Calculated properties

HSE06 predicts that TlAlF4 (P4/mmm) has a computed band gap of 5.46 eV.
r2SCAN+rVV10 gives RbTlSb2Te4 (P2/m) a volume of 35.2 Å³/atom.
r2SCAN+rVV10 predicts that BaBr3 (P-1) has a computed band gap of 2.06 eV.
r2SCAN+rVV10 with independent particles and HSE06's gap, at long wavelengths gives LiSrP (P4/nmm) a long-wave birefringence by independent particles of 0.044 and a long-wave refractive index by independent particles of 2.68.
r2SCAN gives Li9Zn2P2F7 (Cmcm) a computed least direct gap of 1.23 eV.
r2SCAN predicts that SrIrSi (P4/nmm) has a density of 6.91 g/cm³, a cohesive energy of 5.35 eV/atom and a states at Fermi level of 0.447 per eV per atom.
HSE06 predicts that Li5Cd2O4 (P2/c) has an energy of formation of -1.54 eV/atom.
r2SCAN gives TcAl2 (I4/mmm) a volume of 14.3 Å³/atom.
HSE06 gives Sr8TiSn3O16 (Immm) a computed band gap of 4.96 eV.
r2SCAN gives MnAgAs (P4/nmm) a mean electron mass of 0.13 m_e.
HSE06 predicts that lead-tin yellow type I (Pb2SnO4) (P4_2/mbc) has a computed band gap of 3.23 eV.
r2SCAN+rVV10 gives NH4Br phase III a density of 2.52 g/cm³, an energy above competing phases of -97 meV/atom and a cohesive energy of 3.20 eV/atom. Experiment gives NH4Br (solid, Pm-3m) a density of 2.4 g/cm³ (298 K).
r2SCAN+rVV10 gives CsTi2OTe2 (P4/mmm) a net moment of 0.00 μB/atom.
r2SCAN+D4 predicts that LaAsTe (P21/m) has a volume of 28.9 Å³/atom. Experiment gives LaAsTe (Pnma) a volume of 28.05 Å³/atom (153 K, diffraction).
r2SCAN predicts that ScAuGe (P6_3mc) has an energy of formation of -0.79 eV/atom.
HSE06 gives Li7TaO6 (R3) a computed least direct gap of 6.36 eV.
r2SCAN gives Si12O23 (P1) a density-of-states mass of the electrons of 1.00 mₑ, an electron mass in the lightest direction of 0.36 mₑ, an electrons' distance to the next band at their edge of 0.77 eV, a density-of-states mass of the holes of 1.14 mₑ, a hole mass in the lightest direction of 0.37 mₑ and a holes' distance to the next band at their edge of 1.38 eV.
Boltzmann equation in PET-MAD, on a structure that the potential relaxed and DFT didn't predicts that K2Sb (R-3m) (temperature: 300) has a share of the lattice thermal conductivity that is tunnelling between modes at 300 K by the Boltzmann equation in a learned potential of 19 %, a share of the heat-carrying phonons' scattering that is by four-phonon collisions at 300 K by the Boltzmann equation in a learned potential of 18 % and a free path beyond which half of the heat is carried at 300 K by the Boltzmann equation in a learned potential of 6.0 nm.
r2SCAN gives CsZnSb2 (P21/c) a volume of 38.1 Å³/atom.
HSE06 predicts that Zn2SnO4 (Pbam) has a computed band gap of 3.12 eV.
r2SCAN predicts that NaLiBr2 (Pmc2_1) has a largest coupling of a longitudinal thickness vibration of 15.2 % and a largest longitudinal piezoelectric stress coefficient of 0.38 C/m².
a calculation of effective masses (r2SCAN on HSE06's structure, without spin-orbit coupling) predicts that Ba2ZnAs2 (Ibam) has a mean hole mass of 0.60 mₑ, a density-of-states mass of the electrons of 0.65 mₑ, an electron mass in the lightest direction of 0.38 mₑ, an electron mass in the heaviest direction of 1.39 mₑ, an electrons' distance to the next band at their edge of 0.13 eV and a density-of-states mass of the holes of 3.61 mₑ.
r2SCAN+rVV10 gives ThSnSb (P4/nmm) a volume of 29.2 Å³/atom.
rev-vdW-DF2 predicts that (SCl2)(I2) (C2/c) has a net moment of 0.00 μB/atom.
r2SCAN+rVV10 gives Cs2SiP2 (Ibam) a computed least direct gap of 1.83 eV.
the Bethe-Salpeter equation (on r2SCAN's bands) gives Cs3NiH4F (P4/mmm) a binding energy of the lowest singlet exciton by the Bethe-Salpeter equation of 0.724 eV, a height of the first bright exciton above the lowest singlet of 0.000 meV, a total oscillator strength of the first bright exciton of 0.46 per nm³, a best-polarised oscillator strength of the first bright exciton of 1.4 per nm³ and a height of the lowest singlet exciton above the lowest triplet of 521.9 meV.
r2SCAN+rVV10 gives KMgBr3 (Cmcm) (remark: without LO-TO splitting) a top optical phonon of 267 cm-1.
r2SCAN predicts that Li2MgCl4 (Pc) (remark: without LO-TO splitting) has a top optical phonon of 382 cm-1.
BEEF-vdW gives NaSrMoN3 (Cc) a computed least direct gap of 1.94 eV.
r2SCAN gives CaCO3 (P6322) a largest coupling of a longitudinal thickness vibration of 0.0 %, a largest longitudinal piezoelectric strain coefficient of 0.0 pC/N, a largest longitudinal piezoelectric stress coefficient of 0.00 C/m², a largest longitudinal piezoelectric voltage coefficient of 0 mV m/N, a hydrostatic piezoelectric coefficient of 0.0 pC/N and a largest piezoelectric shear coefficient of 5.2 pC/N.
r2SCAN+rVV10 gives CdZn2PBr3 (Pm) a density of 4.52 g/cm³, an energy above competing phases of 23 meV/atom and a cohesive energy of 2.54 eV/atom.
r2SCAN+rVV10 gives elpasolite K2NaCoF6 a volume of 13.1 Å³/atom.